Computed values

Q: What does SevenNet-l3i5 (machine-learned potential) give for rhombohedral Mg<sub>5</sub>Zn<sub>2</sub>O<sub>7</sub> [R-3m]?
A: The modulus of rigidity (Hill average) is 79.56 GPa, the modulus of elasticity (Hill average) is 202.8 GPa, the single-crystal elastic constant C11 is 276.8 GPa, the single-crystal elastic constant C12 is 94.95 GPa, the single-crystal elastic constant C13 is 81.10 GPa and the single-crystal elastic constant C33 is 283.3 GPa.

Q: What does PET-OMat-S (machine-learned potential) give for Mn3Se2 [P4mm]?
A: The modulus of rigidity (Hill average) is 30.71 GPa, the modulus of elasticity (Hill average) is 76.91 GPa, the Voigt-Reuss-Hill Poisson ratio ν<sub>VRH</sub> is 0.252, the polycrystalline longitudinal sound velocity is 3.792 km/s, the transverse wave speed c<sub>T</sub> in a polycrystalline solid is 2.183 km/s and the Θ<sub>D</sub> (elastic) is 282.7 K.

Q: What does LAK give for cubic Zr<sub>3</sub>GeO<sub>8</sub> [P-43m]?
A: The modulus of rigidity (Hill average) is 95.11 GPa, the modulus of elasticity (Hill average) is 250.5 GPa, the Voigt-Reuss-Hill Poisson ratio ν<sub>VRH</sub> is 0.317, the polycrystalline longitudinal sound velocity is 7.763 km/s and the transverse wave speed c<sub>T</sub> in a polycrystalline solid is 4.018 km/s.

Task: estimate the optB88-vdW result for 1T-SnSe2 [P-3m1].
Answer: modulus of rigidity (Hill average) 18.17 GPa, modulus of elasticity (Hill average) 46.37 GPa, single-crystal elastic constant C11 94.08 GPa, single-crystal elastic constant C12 24.90 GPa and single-crystal elastic constant C13 19.78 GPa

Q: What does PET-OMat-S (machine-learned potential) give for orthorhombic BiVO<sub>4</sub> [Cmmm]?
A: The modulus of rigidity (Hill average) is 56.55 GPa and the modulus of elasticity (Hill average) is 150.3 GPa.

Q: What does DFT-PBE give for cubic PbSrSn<sub>2</sub>O<sub>6</sub> [Fm-3m]?
A: The modulus of rigidity (Hill average) is 83.79 GPa, the modulus of elasticity (Hill average) is 210.6 GPa and the total-energy difference E − E_I-42m is 34.02 meV per atom.

Task: estimate the MACE-MPA-0 (machine-learned potential) result for orthorhombic FePtNi<sub>6</sub> [Pmm2].
Answer: modulus of rigidity (Hill average) 81.40 GPa and modulus of elasticity (Hill average) 215.8 GPa

Task: estimate the MACE-MPA-0+D3(BJ) (machine-learned potential) result for NaPO3 [R-3c].
Answer: modulus of rigidity (Hill average) 108.9 GPa, modulus of elasticity (Hill average) 284.0 GPa, Voigt-Reuss-Hill Poisson ratio ν<sub>VRH</sub> 0.304, polycrystalline longitudinal sound velocity 9.663 km/s, transverse wave speed c<sub>T</sub> in a polycrystalline solid 5.126 km/s and Θ<sub>D</sub> (elastic) 846.7 K

Q: What does PET-OMat-S (machine-learned potential) give for In3PAsSb [P3m1]?
A: The modulus of rigidity (Hill average) is 21.36 GPa, the modulus of elasticity (Hill average) is 55.22 GPa, the single-crystal elastic constant C11 is 76.00 GPa, the single-crystal elastic constant C12 is 28.94 GPa, the single-crystal elastic constant C13 is 26.44 GPa and the single-crystal elastic constant C33 is 84.11 GPa.

Task: estimate the MACE-MPA-0 (machine-learned potential) result for tetragonal CoCuAl<sub>2</sub> [P4/mmm].
Answer: modulus of rigidity (Hill average) 70.94 GPa, modulus of elasticity (Hill average) 184.9 GPa, single-crystal elastic constant C11 219.6 GPa, single-crystal elastic constant C12 124.4 GPa, single-crystal elastic constant C13 131.0 GPa and single-crystal elastic constant C33 199.1 GPa

Task: estimate the DFT-PBE result for Hg2SSe [P3m1] (remark: doubtful).
Answer: modulus of rigidity (Hill average) 13.77 GPa, modulus of elasticity (Hill average) 37.51 GPa, single-crystal elastic constant C11 64.56 GPa, single-crystal elastic constant C12 39.93 GPa, single-crystal elastic constant C13 30.89 GPa and single-crystal elastic constant C33 76.89 GPa

Q: What does PET-OMat-S (machine-learned potential) give for WMoN2 [P-3m1]?
A: The modulus of rigidity (Hill average) is 222.2 GPa, the modulus of elasticity (Hill average) is 550.3 GPa, the single-crystal elastic constant C11 is 569.0 GPa, the single-crystal elastic constant C12 is 225.7 GPa, the single-crystal elastic constant C13 is 211.5 GPa and the single-crystal elastic constant C33 is 736.8 GPa.

Task: estimate the DFT-PBE result for MgGeO3 [C2/m].
Answer: modulus of rigidity (Hill average) 66.82 GPa, modulus of elasticity (Hill average) 167.8 GPa, Voigt-Reuss-Hill Poisson ratio ν<sub>VRH</sub> 0.256, polycrystalline longitudinal sound velocity 6.916 km/s and transverse wave speed c<sub>T</sub> in a polycrystalline solid 3.962 km/s
In experiments on MgGeO3 (ilmenite structure, R-3), the longitudinal speed of sound is 7.97 km/s (polycrystal) and the transverse speed of sound is 4.21 km/s (polycrystal).

Task: estimate the MACE-MPA-0 (machine-learned potential) result for Ga2Al2AsSb3 [Pm].
Answer: modulus of rigidity (Hill average) 26.72 GPa, modulus of elasticity (Hill average) 68.64 GPa, Voigt-Reuss-Hill Poisson ratio ν<sub>VRH</sub> 0.284, Vickers hardness (empirical model) 4.035 GPa, polycrystalline longitudinal sound velocity 4.371 km/s and transverse wave speed c<sub>T</sub> in a polycrystalline solid 2.399 km/s

Q: What does PET-OMat-S (machine-learned potential) give for cubic NiAu<sub>4</sub> [Im-3m]?
A: The modulus of rigidity (Hill average) is 27.38 GPa, the modulus of elasticity (Hill average) is 75.92 GPa, the single-crystal elastic constant C11 is 125.7 GPa, the single-crystal elastic constant C12 is 104.1 GPa, the single-crystal elastic constant C44 is 50.15 GPa and the Voigt-Reuss-Hill Poisson ratio ν<sub>VRH</sub> is 0.386.

Task: estimate the DFT-PBE result for trigonal NaBaGaF<sub>6</sub> [P312].
Answer: modulus of rigidity (Hill average) 20.56 GPa, modulus of elasticity (Hill average) 53.91 GPa, single-crystal elastic constant C11 73.99 GPa, single-crystal elastic constant C12 36.72 GPa and single-crystal elastic constant C13 35.98 GPa

Task: estimate the SevenNet-0 (machine-learned potential) result for wurtzite BeTe.
Answer: modulus of rigidity (Hill average) 17.08 GPa, modulus of elasticity (Hill average) 46.48 GPa, single-crystal elastic constant C11 78.51 GPa, single-crystal elastic constant C12 46.83 GPa, single-crystal elastic constant C13 39.69 GPa and single-crystal elastic constant C33 91.55 GPa

Q: What does PET-MAD-S 1.6 (machine-learned potential) give for monoclinic Na<sub>3</sub>F<sub>2</sub>Cl [C2/m]?
A: The modulus of rigidity (Hill average) is 16.78 GPa, the modulus of elasticity (Hill average) is 43.80 GPa, the max. Γ phonon freq. (computed cell) is 284.8 cm-1, the configurational energy (Immm ordering taken as zero) is -8.580 meV per atom, the Voigt-Reuss-Hill Poisson ratio ν<sub>VRH</sub> is 0.305 and the polycrystalline longitudinal sound velocity is 4.838 km/s.

Task: estimate the DFT (LDA) result for CuTl5Se8 [P-42m] (remark: doubtful).
Answer: modulus of rigidity (Hill average) 13.66 GPa, modulus of elasticity (Hill average) 35.83 GPa, single-crystal elastic constant C11 40.06 GPa, single-crystal elastic constant C12 26.44 GPa, single-crystal elastic constant C13 26.55 GPa and single-crystal elastic constant C33 46.76 GPa

Q: What does DFT-PBEsol give for cuprite Cu<sub>2</sub>O?
A: The modulus of rigidity (Hill average) is 5.72 GPa, the modulus of elasticity (Hill average) is 16.90 GPa, the single-crystal elastic constant C11 is 140.0 GPa, the single-crystal elastic constant C12 is 125.1 GPa and the single-crystal elastic constant C44 is 4.78 GPa.
Experiment gives Cu2O (Pn-3m) a shear modulus of 10.3 GPa (single crystal, ultrasonic), a Young's modulus of 30.12 GPa (cuprite), a C11 of 126.1 GPa (cuprite, 293 K), a C12 of 108.6 GPa (cuprite, 293 K) and a C44 of 13.6 GPa (cuprite, 293 K).

Task: estimate the PET-OMat-S (machine-learned potential) result for trigonal In<sub>6</sub>As<sub>5</sub>Sb [P3m1].
Answer: modulus of rigidity (Hill average) 23.41 GPa, modulus of elasticity (Hill average) 60.05 GPa, single-crystal elastic constant C11 81.15 GPa, single-crystal elastic constant C12 30.76 GPa, single-crystal elastic constant C13 25.55 GPa and single-crystal elastic constant C33 88.18 GPa

Task: estimate the PET-OMat-S (machine-learned potential) result for rhombohedral Zr<sub>2</sub>Nb<sub>2</sub>CrC<sub>5</sub> [R-3m].
Answer: modulus of rigidity (Hill average) 163.8 GPa, modulus of elasticity (Hill average) 401.9 GPa, single-crystal elastic constant C11 465.8 GPa, single-crystal elastic constant C12 139.0 GPa, single-crystal elastic constant C13 143.4 GPa and single-crystal elastic constant C33 426.1 GPa

Q: What does PET-OMAD-S (machine-learned potential) give for cubic TiV<sub>4</sub>Mo [F-43m]?
A: The modulus of rigidity (Hill average) is 40.37 GPa, the modulus of elasticity (Hill average) is 112.5 GPa, the single-crystal elastic constant C11 is 240.2 GPa, the single-crystal elastic constant C12 is 145.5 GPa and the single-crystal elastic constant C44 is 36.28 GPa.

Q: What does GFN1-xTB (tight binding) give for cubic SnGe [F-43m]?
A: The modulus of rigidity (Hill average) is 20.12 GPa, the modulus of elasticity (Hill average) is 54.70 GPa, the single-crystal elastic constant C11 is 84.72 GPa, the single-crystal elastic constant C12 is 54.83 GPa and the single-crystal elastic constant C44 is 24.55 GPa.